First-principles data

Experimentally, Sn3N4 (Fd-3m) has a band gap of 1.6 eV (powder, soft X-ray absorption and emission spectroscopy).
Q: What does DFT (PBEsol) give for β-Sn$_3$N$_4$?
A: The calculated electronic band gap is 0.15 eV.